Computed values

Within LDA, Cs2TlCl3 (space group Immm) (remark: doubtful) is found to have an electron effective mass m* of 0.69 m_0.

Within LDA, C$_8$H$_6$Se$_2$ (space group P2$_1$/c, monoclinic) (4 GPa) (remark: doubtful) is found to have an electron effective mass m* of 1.27 m_0.

Within LAK, Sn2Te5 (space group C2/m) is found to have an electron effective mass m* of 0.19 m_0.

Within optB86b-vdW, wurtzite InP (space group P63mc) is found to have an electron effective mass m* of 0.05 m_0. Experiment gives InP (P63mc) an electron mass of 0.093 m_e (nanostructure, in the basal plane, magneto-photoluminescence up to 29 T).

Within N12, Lu$_2$ScAlO$_6$ (space group C2/m, monoclinic) (-3% [010] uniaxial strain) is found to have an electron effective mass m* of 0.67 m_0.

CS$_2$ (space group Cmce, orthorhombic) was studied in r²SCAN-L (remark: doubtful), where its electron effective mass m* equals 1.76 m_0.

Within AM05, Li4SiGeS6 (space group P1) is found to have an electron effective mass m* of 1.38 m_0.

C$_3$H$_7$NO$_2$ (space group P$\bar{1}$, triclinic) (2 GPa) was studied in rVV10 (remark: doubtful: two programs disagree under rVV10), where its electron effective mass m* equals 3.28 m_0.